Simulation summary

With PET-MAD-S 1.6 (machine-learned potential), we obtain for Ge₂NbSi₂Ti₃ (No. 25) (-0.8% (001) biaxial strain) a volume of 15.6 Å^3/atom.

Calculations on ordered MgS₀.₂Te₀.₈ (No. 160) with LDA yield a volume of 30.8 Å^3/atom.

With PBEsol, we obtain for hexagonal tantalum disilicide a volume of 14.3 Å^3/atom. As measured, it has a volume of 14.47 Å³/atom (diffraction).

Calculations on SiC (silicon carbide) (No. 194) with PBE+D3(BJ) yield a volume of 15.9 Å^3/atom. In experiments on SiC (R3m), the volume is 10.35 Å³/atom (diffraction).